Calculated properties

TiNbVN3 in #8 was studied in r²SCAN+SOC, where its density of states within about 0.2 eV of the Fermi energy equals 0.573 states/eV per atom.
Sn5SSe2Te2 in R3m (on the lattice of Pb5SSe2Te2) was studied in r²SCAN, where its mean nearest-neighbour (NN) spacing equals 2.956 angstrom and its average nearest-neighbor distance at the 6-coordinate Sn site equals 3.153 angstrom.
ordered Cd0.5Hg0.5S in #26 was studied in HSE06, where its calculated E_gap equals 1.28 eV.
Within HSE06, Pd3Cu2 in R-3m (at 8 GPa) is found to have a frequency of the lowest Γ-point optical mode (negative values denote imaginary frequencies) of 62.69 cm^-1.
LaWN2 in #123 was studied in r²SCAN, where its mass density equals 10.11 g/cc, its mean nearest-neighbour (NN) spacing equals 2.185 angstrom, its unit-cell edge length a equals 4.039 angstrom, its unit-cell edge length c equals 3.531 angstrom and its average nearest-neighbor distance at the 4-coordinate W site equals 2.019 angstrom.
Within BEEF-vdW, RbY2TlS4 in #187 is found to have an average volume per atom of 27.5 Å^3/atom.
Within LDA, Ca2ThS4 in #65 (remark: doubtful: it includes the strain energy of another functional's geometry) is found to have an E_f of -2.12 eV per atom.
Within r²SCAN, Be2Zn2TeSe3 in #6 (biaxially strained by -1% in the (100) plane) is found to have a frequency of the lowest Γ-point optical mode (negative values denote imaginary frequencies) of 55.48 cm^-1, a mean electronic dielectric constant ε∞ of 6.374 and a polarization-averaged long-wavelength refractive index of 2.525.
Within HSE06, NbMo3 in #71 (under 8 GPa pressure) is found to have a calculated E_gap of 0.00 eV.
CdAlSbSe in #160 was studied in r²SCAN, where its K0 equals 53 GPa.
Within PBEsol, Nb2Mo2CN3 in #156 is found to have an electrical resistivity at 300 K of 16.4 μΩ-cm.
Ga6P2AsSb3 in #156 was studied in SevenNet-l3i5 (machine-learned potential), where its E_f equals -0.22 eV per atom.
Within r²SCAN, ordered Sn0.125Si0.375Ge0.5 in #156 (under 0.5 GPa pressure) is found to have a density of states within about 0.2 eV of the Fermi energy of 0.074 states/eV per atom.
CdHg4Se2STe2 in #8 was studied in r²SCAN, where its maximum zone-centre vibrational frequency of the computational cell equals 241.3 cm^-1 and its enthalpy of mixing ΔH_mix from the Cm end members CdHg4Se3Te2 and CdHg4S3Te2 equals 2.467 meV/atom.
Within PBEsol, Mg4ZnCdS6 in C2/m is found to have an average volume per atom of 17.6 Å^3/atom.
Within PBEsol, 211 MAX phase vanadium aluminum carbide is found to have an electrical resistivity at 300 K of 16.3 μΩ-cm. Measurements on it find a resistivity of 25 μΩ cm (211 MAX phase, 300 K).
Ti6Ga2O in #164 was studied in r²SCAN, where its E_f equals -0.98 eV per atom.
In3AlSb3As in Cm (-1% uniaxial strain along [100]) was studied in HSE06, where its calculated direct gap Eg,dir equals 0.490 eV.
Within SCAN+rVV10, TiCoGe in #187 is found to have a density of states within about 0.4 eV of the Fermi energy of 0.586 states/eV per atom, a spin polarization near the Fermi level of 11.14 % and a largest single-site spin moment (m_max) of 0.801 μ_B.
Y2Pt2Au in #71 was studied in HSE06, where its average volume per atom equals 21.3 Å^3/atom.
Within PET-OMat-S (machine-learned potential), BeZnSi2P4 in #82 is found to have a single-crystal elastic constant C44 of 77.36 GPa, a VRH Poisson's ratio of 0.214, a vL (polycrystal) of 7.604 km s⁻¹, a polycrystalline transverse sound velocity of 4.586 km s⁻¹ and a Debye temperature derived from elastic moduli of 575.6 K.
Within PBEsol, Ba3SrNb2O9 in #164 (+3% strain applied along the [11-20] axis) is found to have an average volume per atom of 15.6 Å^3/atom. Experimentally, unstrained Ba3SrNb2O9 (P63/mmc) has a volume of 16.33 Å³/atom (diffraction).
Sr2P2O2S3 in #12 was studied in r²SCAN (remark: without LO-TO splitting), where its highest Γ-point phonon frequency equals 932 cm^-1.
CaMgAu2 in P4/mmm was studied in HSE06, where its Debye temperature derived from elastic moduli equals 201.6 K.
Within LDA, In3WTe2 in #139 (remark: doubtful: it includes the strain energy of another functional's geometry) is found to have an E_f of 0.48 eV per atom.
GaPO2S2 in #1 was studied in SevenNet-0 (machine-learned potential), where its Voigt–Reuss–Hill shear modulus equals 14.39 GPa, its E_Hill equals 35.83 GPa, its VRH Poisson's ratio equals 0.245, its vL (polycrystal) equals 3.961 km s⁻¹, its polycrystalline transverse sound velocity equals 2.302 km s⁻¹ and its Debye temperature derived from elastic moduli equals 279.9 K.
Within r²SCAN, WC-type ZrS in P-6m2 (-1% biaxial strain in the (10-10) plane) is found to have a density of states within about 0.2 eV of the Fermi energy of 0.086 states/eV per atom, an E(ε) − E(0) of 3.138 meV/atom and a mean in-plane stress σ∥ (positive = tensile) of -2.876 GPa.
Within r²SCAN, RbLiZnTe2 in #156 is found to have a frequency of the lowest Γ-point optical mode (negative values denote imaginary frequencies) of 50.28 cm^-1.
MnRh in Pm-3m (+2.4% biaxial strain in the (110) plane) was studied in PBEsol, where its density of states within about 0.2 eV of the Fermi energy equals 0.800 states/eV per atom, its Fermi velocity averaged over the Fermi surface equals 3.858 10⁵ m/s, its spin polarization near the Fermi level equals 78.95 %, its largest single-site spin moment (m_max) equals 3.478 μ_B, its E(ε) − E(0) equals 17.39 meV/atom and its mean in-plane stress σ∥ (positive = tensile) equals 8.011 GPa. Experiment gives unstrained MnRh (tetragonal CuAu (L1_0) type, P4/mmm) an ordered moment of 2.3 μB (for Mn, 77 K, neutron diffraction).
Within PET-OMAD-S (machine-learned potential), SrPtZn in P-6m2 is found to have a frequency of the lowest Γ-point optical mode (negative values denote imaginary frequencies) of 84.59 cm^-1.
Within r²SCAN+D3(BJ), 1T-tin disulfide (under 3 GPa pressure) is found to have a unit-cell edge length a of 3.622 angstrom, a unit-cell edge length c of 5.609 angstrom, a mass density of 4.763 g/cc, a mean nearest-neighbour (NN) spacing of 2.551 angstrom, a minimum distance from Sn to its nearest neighbors of 2.551 angstrom and a longest Sn bond length in the first coordination shell of 2.551 angstrom. When SnS2 (CdI2 type (C6), P-3m1) at ambient pressure is measured, a = 3.645 Å. When SnS2 (P-3m1) at ambient pressure is measured, the density is 4.5 g/cm³ (288 to 298 K).
SrRhGa6 in #123 was studied in r²SCAN, where its E_f equals -0.50 eV per atom.